First-principles data

- triclinic AsCaP₂ [P-1]: B1WC calculated electronic band gap 1.19 eV
- tetragonal Co₃CuPt₄ [P4/mmm]: LDA+SOC calculated electronic band gap 0.00 eV
- Pt3Zn2Sn [P-3m1]: DFT-HSE06 calculated electronic band gap 0.00 eV
- orthorhombic Ni₂Si₃W [Pmc2₁], (100) biaxial strain, ε = -1.5%: DFT-PBEsol calculated electronic band gap 0.00 eV
- cubic CCa₂ [Fm-3m]: vdW-DF-cx calculated electronic band gap 0.25 eV
- hexagonal AlMg₂Ni [P6₃/mmc], uniaxially strained by +1.5% along [1-100]: PBEsol+DMFT calculated electronic band gap 0.00 eV
- PbHfO3 [P21/m], on the lattice of PbTiO3: B1WC calculated electronic band gap 3.34 eV; vs experiment: unstrained PbHfO3 (perovskite, Pbam): band gap 3.4 eV (optical measurement)
- tetragonal Fe₂NbTi₃ [P4/mmm]: r²SCAN+rVV10 calculated electronic band gap 0.00 eV
- orthorhombic Hg₆Pb₂SSe₄Te₃ [Fmm2]: DFT-HSE06 calculated electronic band gap 0.83 eV
- monoclinic C₂H₇NS [Cc], under 3 GPa: HSEsol calculated electronic band gap 4.99 eV
- triclinic Br₄C₄S₃ [P-1], under 3 GPa: DD-r²SCANH calculated electronic band gap 2.84 eV
- Li2BaGeSTeSe2 [Cm]: DFT-HSE06 calculated electronic band gap 1.99 eV
- tetragonal Co₆InSb [P4/mmm]: PBEsol+DMFT calculated electronic band gap 0.00 eV
- tetragonal AgSc₄Zr [P4/mmm], (001) biaxial strain, ε = +0.8%: DFT-HSE06 calculated electronic band gap 0.00 eV
- hexagonal Sn₃Ti₅ [P6₃/mcm]: DFT-PBEsol calculated electronic band gap 0.00 eV
- tetragonal Li₂MgS₄Si [I-42m]: HSE03 calculated electronic band gap 4.09 eV
- trigonal CaCd₂P₂ [P-3m1], (0001) biaxial strain, ε = -1%: PBE0@PBE calculated electronic band gap 2.36 eV; vs experiment: unstrained CaCd2P2 (P-3m1): band gap 1.58 eV (powder, photoluminescence)
- trigonal S₂Se₄TiZr₂ [P3m1], (0001) biaxial strain, ε = +1%: HSEsol calculated electronic band gap 0.64 eV
- chalcopyrite ZnGeP2 [I-42d], +1% uniaxial strain along [110]: DFT-HSE06 calculated electronic band gap 1.95 eV; vs experiment: unstrained ZnGeP2 (I-42d): band gap 2.0 eV (single crystal, absorption edge and electroreflectance)
- monoclinic CuY₂Zn₂ [C2/m], in the La₂Zn₂Cu lattice: DFT-HSE06 calculated electronic band gap 0.00 eV
- monoclinic Co₃MnPt₂ [C2/m], under uniaxial strain of +1.5% in the [010] direction, other dimensions fixed: DFT-HSE06 (remark: doubtful: the cell isn't fully relaxed) calculated electronic band gap 0.00 eV
- orthorhombic CrCu₂Se₄ [Fmm2]: HSE12 calculated electronic band gap 1.14 eV
- orthorhombic AgClK₂ [Cmcm], strained +4.5% in shear between [001] and [100]: GAM calculated electronic band gap 0.00 eV
- rhombohedral O₆SnSrTi₂ [R3], in the SrSnHf₂O₆ lattice: DFT-PBEsol calculated electronic band gap 1.76 eV
- cubic AlPtTcTi [F-43m]: PBEsol+DMFT calculated electronic band gap 0.00 eV
- SbAs [C2/c]: HSE06+D3(BJ) calculated electronic band gap 0.00 eV; vs experiment: SbAs (R3m): band gap 0 eV (metallic, no gap)
- tetragonal Se₂Sr₂Te [I4/mmm], under 4 GPa: M08-HX calculated electronic band gap 3.96 eV
- Mo4AlGeC2 [P-6m2], -1.2% biaxial strain in the (10-10) plane: HSEsol calculated electronic band gap 0.00 eV
- Cs3H2F [Cmmm]: DFT-HSE06 calculated electronic band gap 3.43 eV
- monoclinic Fe₃Ni₇ [C2/m]: DFT-HSE06 calculated electronic band gap 0.00 eV
- orthorhombic CuPt₄RhTi₆ [Pmmm]: DFT-HSE06 calculated electronic band gap 0.00 eV
- B11 TiAg [P4/nmm], +1.6% uniaxial strain along [110]: DFT-HSE06 calculated electronic band gap 0.00 eV